Simulation summary

According to MS2, a two-dimensional (2D) nanosheet of TaS₂ [R-3m, no. 166] (2 layers) has a computed band gap of 0.00 eV.
At the GLLB-SC level, t-ZrO₂ shows a computed band gap of 7.21 eV. In experiments on ZrO2 (P42/nmc), the band gap is 5.8 eV (tetragonal).
At the rSCAN level, Ca₆SiGeO₂ [Imm2, no. 44] shows a computed band gap of 0.30 eV. As measured, Ca6SiGeO2 (alloy, Pnma) has a band gap of 0.84 eV (diffuse reflectance).
At the PW91 level, a (001)-oriented surface of monteponite (CdO) (7.0 Å film) shows a computed band gap of 0.00 eV. In the lab, CdO (Fm-3m) shows an optical gap of 2.29 eV (polycrystal, direct, Burstein-shifted, electron concentration 0.9 to 1.6e20 cm-3, photocurrent quantum yield spectra).
According to revTPSS, a two-dimensional (2D) nanosheet of As₂Se₃ [C2/m, no. 12] (1 layer) has a computed band gap of 0.75 eV. As measured, bulk As2Se3 (amorphous) has an optical gap of 1.7 eV (optical absorption edge).
According to HSE03, the (11-20) ordered Ga₀.₈Al₀.₂P surface [R3m, no. 160] (7.7 Å film) has a computed band gap of 1.74 eV.
At the r²SCAN+D3(BJ) level, a two-dimensional (2D) nanosheet of BiSbSeTe₂ [C2/m, no. 12] (2 layers) shows a computed band gap of 0.72 eV.
At the HSE06@PBE level, PbF2 [Fm-3m] shows a computed band gap of 5.69 eV. Experiment gives it a band gap of 5.0 eV (cubic).
According to PBE0@PBE, the (11-20) ordered CaCl₁.₅Br₀.₅ surface [P-6m2, no. 187] (11.8 Å film) has a computed band gap of 6.13 eV.
According to AM05, the (001) surface of tetragonal WSi2 [I4/mmm] (7.8 Å film) has a computed band gap of 0.00 eV. When WSi2 (hexagonal, P6222) is measured, the band gap is 0.4 eV (film, thermal gap from intrinsic region above 800 K, metastable phase, sheet resistivity vs temperature).
According to PBE+D3(BJ), a sheet of SnPtS4 [C2/m] (2 layers) has a computed band gap of 0.99 eV.
According to HSE06, the (11-20) surface of AlBAs2 [R3m] (16.4 Å film) has a computed band gap of 0.80 eV.
According to r²SCAN, SiC₃ [Cc, no. 9] has a computed band gap of 1.71 eV.
At the HSE06@PBE level, Cd₃ZnS₂Se₂ [Cmm2, no. 35] shows a computed band gap of 1.90 eV.
According to PBE, ordered Hf₀.₅Ti₀.₅O₂ [P2₁/m, no. 11] has a computed band gap of 3.21 eV. Measurements on Hf0.5Ti0.5O2 (orthorhombic, Pbcn) find an optical gap of 3.42 eV (film, annealed, indirect allowed transition, XPS Hf:Ti 0.38:0.62, optical absorption).
At the HSE06 level, the (11-20) Al₃P₂As surface [P3m1, no. 156] (3.9 Å film) shows a computed band gap of 2.93 eV.